- Sr3Ag4Ge4 in Immm: DFT (r2SCAN) calculated bandgap energy 0.00 eV
- PdSi64 in P-43m, cobalt interstitial: the study of a defect (r2SCAN, against HSE06's band edges) ΔHf of the defect at EF = E_VBM + Eg/2 in its most favorable growth limit 2.41 eV, formation energy of the interstitial with the Fermi level at midgap, referenced to the pure element 1.20 eV
- Zr4Zn2O in C2/m: DFT (r2SCAN) highest Γ-point phonon frequency without LO–TO splitting 440 1/cm
- CsCu2In9 in P6/mmm: r2SCAN+rVV10 compression modulus 42 GPa
- MgAl10O16 in Cm: DFT (r2SCAN) electronic part of the relative permittivity at the r²SCAN level 2.98
- Ba8Nb7O24(0001) in P3m1: RPBE RPBE molecular adsorption energy of H2 -0.08 eV
- UFeAl in Amm2: DFT (r2SCAN) calculated bandgap energy 0.00 eV
- Mg2ScSbO6 in R3: a hybrid's calculation of manganese's light (HSE06 ΔSCF on r2SCAN+U's structure, scaled to measurement) emission energy Eem of Mn²⁺ 1.774 eV
- ZrNiGa in P-62m: DFT (r2SCAN) crystal density 7.82 g/cm^3, energy relative to the most stable decomposition products -45 meV per atom, E_coh per atom 5.09 eV per atom, D(EF) 0.29 per eV per atom
- ScAl(BO3)2(10-14) in R-3, against: CdTe: band alignment (HSE06, as a correction to r2SCAN+rVV10) ΔEc relative to CdTe (HSE06) 1.95 eV, hole barrier height Φh from CdTe (HSE06) 2.95 eV, lowest carrier injection barrier from CdTe calculated with the HSE06 hybrid functional 1.95 eV
- Ba2SiSe4(010) in P21/m: DFT (r2SCAN) E_surf 0.33 J m-2
- BaV8O16 in P-1: r2SCAN+U ΔG_OH* 0.23 eV, O₂ evolution overvoltage 1.27 V, free energy change from *OH to *O 0.72 eV, abs(ΔG_O* − ΔG_OH* − 1.6 eV) 0.88 eV
- nickel(II) selenate in Cmcm: DFT (r2SCAN) calculated bandgap energy 2.55 eV
- cadmium polonide in F-43m: HSEsol calculated Eg (direct) 0.11 eV, calculated fundamental gap including spin–orbit effects 0.00 eV, crystal density 7.21 g/cm^3, energy relative to the most stable decomposition products -214 meV per atom; vs expt.: density 7.2 g/cm³ (sphalerite)
- Y6Pd2Zn in Immm: DFT (r2SCAN) cell volume per atom 26.1 Å³ per atom
- Y2CoSi2 in C2/m: DFT (r2SCAN) (remark: the magnetic order is undecided) magnetization M 0.26 μ_B/atom
- Rh7B3 in P63mc: DFT (r2SCAN) surface energy of the most stable facet and termination in the B-rich limit 2.18 J m-2, work function Φ for the most stable facet and termination at the B-rich limit 4.77 eV
- ordered Mg0.2Hg0.8Te in I-4m2: DFT (r2SCAN) compression modulus 39 GPa
- Li3Ni2SbO6 in C2/m: r2SCAN+U magnetization M 0.00 μ_B/atom
- Mo2Co3Si Laves phase(11-21): DFT (r2SCAN) E_surf 2.80 J m-2
- Th4Pd15Zn in P4/mmm: BEEF-vdW magnetization M 0.00 μ_B/atom
- MgHg2ZnTe4 in I-42m: r2SCAN+rVV10 magnetization M 0.00 μ_B/atom
- Ta4BeGe in P4/mcc: DFT (r2SCAN) rigidity modulus 141 GPa, E 344 GPa
- CaSiTeO6 in P312: DFT (r2SCAN) crystal density 4.55 g/cm^3, energy relative to the most stable decomposition products 10 meV per atom, E_coh per atom 5.20 eV per atom
- Sc2InTe in P63/mmc: r2SCAN+rVV10 (remark: with most of the surface rearranged) equilibrium crystal shape (ECS) elongation 1.46, particle flatness (Wulff model) 1, weighted surface energy of the Wulff shape 0.83 J m-2, 5 nm particle formation energy -0.647 eV per atom, Wadell sphericity of the Wulff polyhedron 0.93, {0001} Wulff area fraction 1.2 %
- β-cadmium diphosphide, zinc substituting for phosphorus: the study of a defect (r2SCAN, against HSE06's band edges) ΔHf of the defect at EF = E_VBM + Eg/2 in its most favorable growth limit 1.95 eV, defect formation energy at mid-gap on the lowest-energy site under the most favorable growth conditions 1.95 eV
- LaZnGa in P63/mmc: r2SCAN+rVV10 crystal density 6.56 g/cm^3, energy relative to the most stable decomposition products 25 meV per atom, E_coh per atom 3.58 eV per atom, D(EF) 0.39 per eV per atom
- Bi7CuV8O32 in P1: hybrid DFT (HSE06) calculated bandgap energy 0.87 eV
- Sr3Si4(112) in Immm: DFT (r2SCAN) E_surf 0.52 J m-2
- VMo in Cmmm: DFT (r2SCAN) rigidity modulus 75 GPa, E 203 GPa
- SrGa4O7 in C2/c: r2SCAN+rVV10 compression modulus 103 GPa
- Zn3Mo2O9(010) in P21/m: r2SCAN+U E_surf 0.50 J m-2